At the DFT-r2SCAN level, In₄C (No. 13) shows a density of 6.61 g/cm³, a cohesive energy of 3.42 eV/atom and a states at Fermi level of 0.37 per eV per atom.

According to r2SCAN+rVV10, BeNiHfS₄ (No. 140) has a volume of 16.3 Å³/atom.

According to DFT-r2SCAN, half-Heusler ThNiSn has a net moment of 0.00 μB/atom.

At the UppASD on a fit to orders in HSE06 level, Mn₆As₂Te₃ (No. 67) (couplings: orders-hse06, transition: Néel, kelvin: 300) shows a frequency of the highest magnons at 300 K of 38.8 THz, a width of the highest magnons' line at 300 K of 2.4 THz and a Néel temperature that the spin dynamics takes of 792 K.

Measurements on ZrN (Fm-3m) find a volume of 11.99 Å³/atom (diffraction). At the DFT-r2SCAN level, ZrN (No. 194) shows a volume of 12.3 Å³/atom.

At the DFT-r2SCAN level, Nb₅Co₄Ge (No. 12) shows a volume of 15.0 Å³/atom.

At the r2SCAN+rVV10 level, Li₆SbH₂I (No. 225) shows a net moment of 0.00 μB/atom.

According to r2SCAN+rVV10, CoAl2S4 (I-4) has a net moment of 0.00 μB/atom.